Within PBEsol, Ru2Co3Ni3 (#115) is found to have a volume of 11 Å³/atom.

Na4SeSO8 (#22) (under uniaxial strain of -2.4% in the [100] direction) was studied in r2SCAN, where its volume equals 13 Å³/atom.

In experiments on Cu2SnS3 (Cc), the volume is 20.11 Å³/atom (diffraction). Within PBEsol, monoclinic Cu2SnS3 is found to have a volume of 20 Å³/atom.

LiNiVF6 (#102) was studied in PBE+U, where its volume equals 11 Å³/atom.

Within PBE, LiBPbO4 (#82) is found to have a volume of 12 Å³/atom.

When ZnS (P63mc) is measured, the volume is 19.81 Å³/atom (4-layer polytype, diffraction). 4H-ZnS (#186) was studied in SevenNet-l3i5 (machine-learned potential), where its volume equals 20 Å³/atom.

InGaAl2Sb4 (#25) was studied in MACE-MPA-0+D3(BJ) (machine-learned potential), where its volume equals 30 Å³/atom.

Hg4MgSeTe4 (#82) (under uniaxial strain of +1.5% in the [110] direction) was studied in LDA, where its volume equals 33 Å³/atom.

Li2InHg (#225) (pressure: 2 GPa) was studied in LDA, where its volume equals 16 Å³/atom.

Mo2Cr2CN3 (#156) was studied in MACE-MPA-0 (machine-learned potential), where its volume equals 9 Å³/atom.

Sr4Bi2O (I4/mmm) was studied in SevenNet-l3i5+D3(BJ) (machine-learned potential), where its volume equals 31 Å³/atom.

Measurements on unstrained SiO2 (P6222) find a volume of 13.23 Å³/atom (diffraction). β-quartz SiO2 (under biaxial strain of -1.2% in the (0001) plane) was studied in PET-OMAD-S (machine-learned potential), where its volume equals 14 Å³/atom.